First-principles data

Na2MnGe2Se6 [I4/mcm]; AM05; spin moment of Mn 4.08 μB
hexagonal Mn5Si3; SCAN; spin moment of Mn 3.21 μB; vs measured: ordered moment = 2.3 μB (for Mn, the largest of the sites' moments)
barium manganese antimonide BaMn2Sb2 [I4/mmm]; revTPSS; spin moment of Mn 3.82 μB; vs measured: ordered moment = 3.83 μB (tetragonal ThCr2Si2-type, single crystal, for Mn, 6 K, single-crystal neutron diffraction)
MnSiO3 clinopyroxene; HSEsol; spin moment of Mn 4.21 μB